monoclinic As1 Ga2 In2 N3 (space group Pm), +0.75% uniaxial strain parallel to [100] by PET-OMAD-S (machine-learned potential) -> volume 15.9 Å³ per atom
alpha-MoB2 (space group P6/mmm) by PBE -> volume 8.8 Å³ per atom [experimental value: volume 8.27 Å³/atom (diffraction)]
orthorhombic tantalum vanadium sulfide (TaVS$_5$) (space group Pmm2), +1.5% shear, axes [100] and [010] by LDA -> density of states within about 0.2 eV of the Fermi level 0.309 states/eV per atom, energy relative to the unstrained cell 0.292 meV/atom, shear stress 0.273 GPa
cubic silver copper iodide (Ag$_3$CuI$_4$) (space group P-43m), +2.4% isotropic strain within the (110) plane by GFN1-xTB (tight binding) -> hole mass (harmonic mean over directions) 0.909 m_e, energy relative to the unstrained cell 6.672 meV/atom, mean in-plane stress, positive in tension 1.317 GPa
VHfSiN (space group R3m) by PET-MAD-S 1.6 (machine-learned potential) -> shear modulus (Hill average) 80.83 GPa, Young's modulus (Hill average) 209.6 GPa, elastic constant C11 240.9 GPa, elastic constant C12 97.72 GPa, elastic constant C13 143.2 GPa, elastic constant C33 338.9 GPa
ScAlN2 (space group R-3m) by GW (G0W0 from PBE) -> calculated smallest direct gap 3.850 eV
PbFCl-type SrFCl, +1.5% uniaxial strain parallel to [100] by r²SCAN -> calculated band gap 6.49 eV
rock-salt barium sulfide (space group Fm-3m) by r²SCAN -> calculated band gap 2.58 eV [experimental value: band gap 3.78 eV (rock salt, indirect)]
In (space group Cmce) by PBEsol -> volume 28.3 Å³ per atom [experimental value: In (I4/mmm): volume 26.14 Å³/atom (diffraction)]
NdFeNi4 (space group P-6m2), -1.2% uniaxial strain along [0001] by MACE-MPA-0 (machine-learned potential) -> energy relative to the unstrained cell 1.261 meV/atom, uniaxial stress, positive in tension -2.321 GPa
cubic zirconium monophosphide (space group Fm-3m) by r²SCAN (remark: without LO-TO splitting) -> top optical phonon 313 cm⁻¹
rhombohedral sodium lithium tantalum oxide (NaLiTa$_2$O$_6$) (space group R3) by PBEsol -> calculated smallest direct gap 3.325 eV
hexagonal tantalum vanadium nitride (TaVN$_2$) (space group P-6), +1% isotropic strain within the (0001) plane by PBE -> lattice constant a 5.141 Å, lattice constant c 5.661 Å, density 9.993 g/cm³, mean distance to the nearest neighbour 2.006 Å, shortest distance from V to its first shell of neighbours 1.936 Å, longest distance from V to its first shell of neighbours 2.126 Å
monoclinic Ge7 Si1 (space group Cm) by Tersoff (force field) -> volume 22.3 Å³ per atom
rhombohedral mercury tin sulfide (HgSn$_3$S$_4$) (space group R-3m) by PBE (remark: doubtful) -> lattice constant c 39.53 Å
trigonal CoAl$_2$ intermetallic (space group P-3m1) by PET-OMat-S (machine-learned potential) -> volume 13.7 Å³ per atom
trigonal Nb1 S1 Se7 W3 (space group P3m1), +2% uniaxial strain parallel to [1-100] by PBE+D3(BJ) -> mean transverse strain -0.361 %
Li2SbNbO6 (space group R-3), +1.5% uniaxial strain along [0001] by GW (G0W0 from PBE) -> calculated smallest direct gap 4.925 eV
CsCl-type MgPd (space group Pm-3m) by r²SCAN (remark: without LO-TO splitting) -> top optical phonon 244 cm⁻¹
hexagonal tungsten phosphide (space group P-6m2) by MACE-MPA-0 (machine-learned potential) -> bulk modulus 312 GPa
trigonal Mn1 S1 Se1 Zn1 (space group P3m1), -0.8% isotropic strain within the (0001) plane by MACE-MPA-0 (machine-learned potential) -> volume 22.9 Å³ per atom
orthorhombic cobalt silver silicide (CoAgSi$_2$) (space group Pmc2$_1$), -2% isotropic strain within the (100) plane by LDA -> calculated band gap 0.00 eV
CoCu (space group R-3m) by EAM (force field) -> elastic constant C44 51.60 GPa, Poisson's ratio (Hill average) 0.310, longitudinal speed of sound in a polycrystal 4.997 km/s, transverse speed of sound in a polycrystal 2.623 km/s, elastic Debye temperature 387.6 K
SbBN2 (space group R3) by PBE+D3(BJ) -> volume 15.4 Å³ per atom